DFT results

[PBEsol] Co1 Sc1 Si1 in Pnma, -1.5% strain applied along the [100] axis: unit-cell edge length a = 6.293 Å, b-axis length = 3.958 Å, c = 6.787 Å, calculated density = 5.186 g/cm3, ⟨dNN⟩ = 2.422 Å, shortest center-to-vertex distance in the Sc coordination polyhedron = 2.682 Å [experiment: Co1 Sc1 Si1 (Pnma): a = 6.401 Å (powder, Guinier X-ray diffraction, on the paper's own axes)]
[r2SCAN+rVV10] Ge4 Se3 Te1 in Pm, (001) in-plane biaxial strain of -2.4%: unit-cell edge length a = 4.473 Å, b-axis length = 3.798 Å, c = 11.33 Å, calculated density = 5.650 g/cm3, ⟨dNN⟩ = 2.566 Å, shortest center-to-vertex distance in the Te coordination polyhedron = 2.697 Å
[r2SCAN] Mn1 O3 V1 in R3c (remark: doubtful: two programs disagree under PBEsol): unit-cell edge length a = 5.080 Å
[PBEsol] CdZn3S3Se in P3m1: unit-cell edge length a = 3.909 Å, c = 12.90 Å, calculated density = 4.706 g/cm3, ⟨dNN⟩ = 2.351 Å
[PBE] Ni1 Si4 Ti1 Zr2 in Pm, (100) in-plane biaxial strain of -4.5%: unit-cell edge length a = 5.422 Å, b-axis length = 3.587 Å, c = 6.167 Å, calculated density = 5.576 g/cm3, ⟨dNN⟩ = 2.480 Å, shortest center-to-vertex distance in the Ni coordination polyhedron = 2.386 Å
[PBE+D3(BJ)] SnZrGe2Se8 in Pmm2: unit-cell edge length a = 3.677 Å, b-axis length = 5.307 Å, c = 14.69 Å, calculated density = 5.718 g/cm3, ⟨dNN⟩ = 2.591 Å, shortest center-to-vertex distance in the Se coordination polyhedron = 2.497 Å
[PBEsol] GaS (gallium(II) sulfide), two-dimensional structure: unit-cell edge length a = 3.560 Å, thickness between the outermost atoms = 4.615 Å, longest Ga bond length in the first coordination shell = 2.434 Å
[r2SCAN] TiTaMo4 in P2/m: unit-cell edge length a = 2.807 Å, b-axis length = 4.454 Å, c = 7.709 Å, calculated density = 10.55 g/cm3, ⟨dNN⟩ = 2.707 Å, conventional unit-cell parameter β = 90.03 degrees
[PBEsol] Al1 Ga1 In1 P3 in P3m1, (0001) in-plane biaxial strain of +2%: unit-cell edge length a = 4.035 Å, c = 9.601 Å, calculated density = 3.735 g/cm3, ⟨dNN⟩ = 2.395 Å, shortest center-to-vertex distance in the P coordination polyhedron = 2.349 Å, longest P bond length in the first coordination shell = 2.550 Å
[PBEsol] Al1 Mo1 Ru2 in Fm3̄m, at 6 GPa: unit-cell edge length a = 6.012 Å, calculated density = 9.935 g/cm3, ⟨dNN⟩ = 2.603 Å, shortest center-to-vertex distance in the Ru coordination polyhedron = 2.603 Å, longest Ru bond length in the first coordination shell = 2.603 Å, relative change in volume ΔV/V0 = -2.123 %
[PBEsol] C1 Ge1 Si1 Sn1 in P3m1, at 4 GPa: unit-cell edge length a = 3.621 Å, c = 18.51 Å, calculated density = 5.486 g/cm3, ⟨dNN⟩ = 2.106 Å, shortest center-to-vertex distance in the Si coordination polyhedron = 1.856 Å, longest Si bond length in the first coordination shell = 1.883 Å
[LDA] In3P2As in P3m1, -1% biaxial strain in the (0001) plane: unit-cell edge length a = 4.112 Å, c = 20.62 Å, calculated density = 5.294 g/cm3, ⟨dNN⟩ = 2.531 Å, shortest center-to-vertex distance in the In coordination polyhedron = 2.520 Å, longest In bond length in the first coordination shell = 2.605 Å
[r2SCAN] Ge2 Ni1 Pt1 in Pmn2₁, (001) in-plane biaxial strain of -0.5%: unit-cell edge length a = 3.600 Å, b-axis length = 5.484 Å, c = 6.048 Å, calculated density = 11.10 g/cm3, ⟨dNN⟩ = 2.422 Å, shortest center-to-vertex distance in the Ge coordination polyhedron = 2.408 Å
[PBEsol] C2 Si1 Zr1 in P6₃mc, (0001) in-plane biaxial strain of -2.4%: unit-cell edge length a = 3.207 Å, c = 11.36 Å, calculated density = 4.705 g/cm3, ⟨dNN⟩ = 1.958 Å, shortest center-to-vertex distance in the Si coordination polyhedron = 1.904 Å, longest Si bond length in the first coordination shell = 1.935 Å
[rev-vdW-DF2] Ge1 Se1 Sn1 Te1 in Pmn2₁, +1% strain applied along the [001] axis: unit-cell edge length a = 4.186 Å, b-axis length = 11.79 Å, c = 4.516 Å, calculated density = 5.929 g/cm3, ⟨dNN⟩ = 2.766 Å, shortest center-to-vertex distance in the Sn coordination polyhedron = 2.762 Å
[r2SCAN+D3(BJ)] Mo4 Se3 Te5 in Pm, at 2 GPa: unit-cell edge length a = 6.130 Å, b-axis length = 3.397 Å, c = 13.16 Å, calculated density = 7.636 g/cm3, ⟨dNN⟩ = 2.633 Å, shortest center-to-vertex distance in the Se coordination polyhedron = 2.514 Å
[PBEsol] Ge2 Hf1 Si2 Ti3 in Pm, at 3 GPa: unit-cell edge length a = 5.070 Å, b-axis length = 3.683 Å, c = 6.595 Å, calculated density = 7.059 g/cm3, ⟨dNN⟩ = 2.523 Å
[PBEsol] AgCuIn in Cm, +3% biaxial strain in the (001) plane: unit-cell edge length a = 13.84 Å, b-axis length = 4.602 Å, c = 7.749 Å, calculated density = 9.575 g/cm3, ⟨dNN⟩ = 2.686 Å, shortest center-to-vertex distance in the Cu coordination polyhedron = 2.608 Å
[PBEsol] CoCuAl2 in R3m: unit-cell edge length a = 2.716 Å, c = 24.41 Å, calculated density = 5.637 g/cm3, ⟨dNN⟩ = 2.465 Å
[PBEsol] F1 Mn1 Sb1 Sr1 in P4/nmm, +3% strain applied along the [001] axis: unit-cell edge length a = 4.170 Å, c = 9.648 Å, calculated density = 5.609 g/cm3, ⟨dNN⟩ = 2.576 Å, shortest center-to-vertex distance in the Mn coordination polyhedron = 2.660 Å, longest Mn bond length in the first coordination shell = 2.948 Å
[PBE] CuBiSCl2 in Cmcm, -1% uniaxial strain along [010]: unit-cell edge length a = 4.096 Å, b-axis length = 13.00 Å, c = 8.472 Å, calculated density = 5.527 g/cm3, ⟨dNN⟩ = 2.557 Å, shortest center-to-vertex distance in the Bi coordination polyhedron = 2.728 Å [experiment: CuBiSCl2 (Cmcm): a = 3.969, b = 12.786, c = 8.597 Å (X-ray diffraction on powder and single crystals, on the paper's own axes)]
[PBE] GeBiInTe4, sheet: unit-cell edge length a = 4.296 Å, ⟨dNN⟩ = 2.971 Å, thickness between the outermost atoms = 10.98 Å
[PBE+U] Na4 Ni1 O6 Te1 in P1̄: unit-cell edge length a = 5.474 Å, b-axis length = 5.738 Å, c = 9.683 Å [experiment: a = 5.405, b = 5.668, c = 9.565 Å (293 K, X-ray diffraction, on the paper's own axes)]
[PBE] ScSn3As4 in Pm-3m: unit-cell edge length a = 5.745 Å, calculated density = 6.137 g/cm3, ⟨dNN⟩ = 2.872 Å